First-principles data

(001)-oriented Ba₁₂Zn₁₁PdZr₂S₂₈ surface (space group Fmm2) by r2SCAN -> E_surf 0.59 J m-2
Ca4Cu3Ga (space group Amm2) by PBEsol -> ρ 3.71 g/cm^3, total DOS at the Fermi energy 0.55 per eV per atom
PbVO3Cl (space group Pnma), (001) surface by r2SCAN+rVV10 -> E_surf 0.40 J m-2
Ca₂HfZrO₆ (space group P2₁/c), neutral O monovacancy (V_O) by r2SCAN -> vacancy-induced Δμ_tot 0.00 μB
RbHf3ZrN5 (space group R3m) by r2SCAN -> shear modulus G 102 GPa, Young's modulus 256 GPa
CaAl₂ThO₆ (space group P2₁/m) by r2SCAN -> magnetic moment 0.00 μB/atom
TaW₃Mo₁₆N₁₀ (space group Imm2) by r2SCAN -> ρ 11.06 g/cm^3, energy relative to the most stable decomposition products 89 meV atom⁻¹, E_coh 5.99 eV per atom, total DOS at the Fermi energy 0.57 per eV per atom
MgTe₂ (space group Pnnm) by HSEsol -> calculated energy gap 1.40 eV
BiTe (space group P3̄m1) by PBEsol -> V/N 33.6 Å³ per atom [expt.: volume 33.94 Å³/atom (diffraction)]
Hf5TaPd8 (space group P4/mmm) by r2SCAN -> enthalpy of formation -0.69 eV per atom
ScTaMnCo₃ (space group R3m) by r2SCAN -> largest atomic magnetic moment 2.74 μB, J_s 0.78 T, magnitude of the spin polarization at the Fermi level 12 %, energy by which FM order is favored over the best competing order 53 meV per magnetic atom
Ta₂CS₂ (space group P321) by r2SCAN+rVV10 -> V/N 16.3 Å³ per atom